Calculated properties

Calculations on Sn3CdCs2Se8 in P212121 with r2SCAN yield an a of 8.061 angstrom, a unit cell dimension b of 13.146 angstrom and a cell parameter along the c axis of 18.751 angstrom. Measurements on Sn3CdCs2Se8 (P212121) find a = 7.934, b = 12.734, c = 18.539 Å (293 K, diffraction, on the paper's own axes).